Computed values

| Compound | Symmetry | Case | Functional | Result | measured |
|---|---|---|---|---|---|
| PtNi<sub>2</sub>Cu | P-6m2 | - | PET-OMat-S (machine-learned potential) | Voigt–Reuss–Hill shear modulus 72.66 GPa; Hill-averaged Young's modulus 193.7 GPa; elastic stiffness c11 322.3 GPa; elastic stiffness c12 147.9 GPa; elastic stiffness c13 125.8 GPa; elastic stiffness c33 299.9 GPa | - |
| yttrium orthoferrite (YFeO<sub>3</sub>) | Pm-3m | - | PET-OMat-S (machine-learned potential) | Voigt–Reuss–Hill shear modulus 82.83 GPa; Hill-averaged Young's modulus 192.3 GPa; elastic stiffness c11 226.9 GPa; elastic stiffness c12 28.26 GPa; elastic stiffness c44 73.35 GPa; Poisson's ratio from the Hill-averaged bulk and shear moduli 0.161 | - |
| ordered Ta<sub>0.8</sub>Nb<sub>0.2</sub>C | P-6m2 | - | PET-MAD-S 1.6 (machine-learned potential) | Voigt–Reuss–Hill shear modulus 100.1 GPa; Hill-averaged Young's modulus 261.1 GPa; elastic stiffness c11 404.5 GPa; elastic stiffness c12 91.44 GPa; elastic stiffness c13 127.8 GPa; elastic stiffness c33 523.0 GPa | - |
| AgLi<sub>5</sub>AlSn | R3m | - | PET-OMat-S (machine-learned potential) | Voigt–Reuss–Hill shear modulus 21.82 GPa; Hill-averaged Young's modulus 54.44 GPa; elastic stiffness c11 77.53 GPa; elastic stiffness c12 19.98 GPa; elastic stiffness c13 10.33 GPa; elastic stiffness c33 87.40 GPa | - |
| In<sub>2</sub>AlSb<sub>3</sub> | P3m1 | - | DFT (LDA) | Voigt–Reuss–Hill shear modulus 25.49 GPa; Hill-averaged Young's modulus 65.30 GPa; elastic stiffness c11 87.94 GPa; elastic stiffness c12 32.65 GPa; elastic stiffness c13 27.78 GPa | - |
| RhIrAl<sub>2</sub> | P4/mmm | - | PET-OMat-S (machine-learned potential) | Voigt–Reuss–Hill shear modulus 96.80 GPa; Hill-averaged Young's modulus 251.5 GPa; elastic stiffness c11 349.0 GPa; elastic stiffness c12 114.8 GPa; elastic stiffness c13 159.8 GPa; elastic stiffness c33 310.2 GPa | - |
| NbCrN2 | P-6m2 | - | MACE-MPA-0 (machine-learned potential) | Voigt–Reuss–Hill shear modulus 133.0 GPa; Hill-averaged Young's modulus 343.4 GPa; elastic stiffness c11 442.5 GPa; elastic stiffness c12 138.7 GPa; elastic stiffness c13 169.4 GPa; elastic stiffness c33 682.3 GPa | - |
| NiAg3 | Pm-3m | - | SevenNet-0 (machine-learned potential) | Voigt–Reuss–Hill shear modulus 22.53 GPa; Hill-averaged Young's modulus 62.40 GPa; elastic stiffness c11 109.5 GPa; elastic stiffness c12 80.61 GPa; elastic stiffness c44 30.33 GPa; Poisson's ratio from the Hill-averaged bulk and shear moduli 0.385 | - |
| K2TaNbS6 | P4/mmm | - | SevenNet-l3i5 (machine-learned potential) | Voigt–Reuss–Hill shear modulus 31.85 GPa; Hill-averaged Young's modulus 83.74 GPa; elastic stiffness c11 148.1 GPa; elastic stiffness c12 39.14 GPa; elastic stiffness c13 38.83 GPa; elastic stiffness c33 147.6 GPa | - |
| CsAlSe<sub>2</sub> | Fd-3m | - | MACE-MPA-0 (machine-learned potential) | Voigt–Reuss–Hill shear modulus 3.90 GPa; Hill-averaged Young's modulus 11.17 GPa; elastic stiffness c11 28.39 GPa; elastic stiffness c12 27.90 GPa; elastic stiffness c44 11.84 GPa; Poisson's ratio from the Hill-averaged bulk and shear moduli 0.434 | - |
| Zr<sub>2</sub>TiNbN<sub>4</sub> | Pmmm | - | MACE-MPA-0 (machine-learned potential) | Voigt–Reuss–Hill shear modulus 114.9 GPa; Hill-averaged Young's modulus 301.9 GPa; Poisson's ratio from the Hill-averaged bulk and shear moduli 0.314; longitudinal wave velocity of the polycrystalline aggregate 7.817 km s⁻¹; transverse wave speed c<sub>T</sub> in a polycrystalline solid 4.071 km s⁻¹; Debye temperature (elastic) 603.4 K | - |
| luzonite-type Ga<sub>0.75</sub>In<sub>0.25</sub>N | - | - | GFN1-xTB (tight binding) | Voigt–Reuss–Hill shear modulus 45.85 GPa; Hill-averaged Young's modulus 118.2 GPa; elastic stiffness c11 135.7 GPa; elastic stiffness c12 72.05 GPa; elastic stiffness c44 58.57 GPa; Poisson's ratio from the Hill-averaged bulk and shear moduli 0.289 | - |
| Li<sub>4</sub>PdCdGa<sub>2</sub> | R3m | - | PET-OMAD-S (machine-learned potential) | Voigt–Reuss–Hill shear modulus 26.91 GPa; Hill-averaged Young's modulus 69.76 GPa; elastic stiffness c11 112.7 GPa; elastic stiffness c12 37.51 GPa; elastic stiffness c13 23.70 GPa; elastic stiffness c33 118.2 GPa | - |
| Ba4Zr3SnO12 | Im-3m | - | MACE-MPA-0 (machine-learned potential) | Voigt–Reuss–Hill shear modulus 83.74 GPa; Hill-averaged Young's modulus 210.4 GPa; elastic stiffness c11 268.7 GPa; elastic stiffness c12 81.62 GPa; elastic stiffness c44 77.79 GPa | - |
| WC-type niobium nitride | - | - | PET-MAD-S 1.6 (machine-learned potential) | Voigt–Reuss–Hill shear modulus 195.2 GPa; Hill-averaged Young's modulus 465.5 GPa; relative energy vs. the I41md polymorph -30.91 meV atom⁻¹ | NbN (hexagonal epsilon, P63/mmc): shear modulus = 201 GPa (ceramic, 300 K, ultrasonic measurements), Young's modulus = 510 GPa (ceramic, 300 K, ultrasonic measurements) |
| 2H-germanium carbide | - | starting from the wurtzite structure | PET-MAD-S 1.6+D3(BJ) (machine-learned potential) | Voigt–Reuss–Hill shear modulus 148.2 GPa; Hill-averaged Young's modulus 349.9 GPa; relative energy vs. the P3m1 polymorph 14.16 meV atom⁻¹; Poisson's ratio from the Hill-averaged bulk and shear moduli 0.180; empirically estimated Vickers hardness 22.38 GPa; longitudinal wave velocity of the polycrystalline aggregate 7.991 km s⁻¹ | - |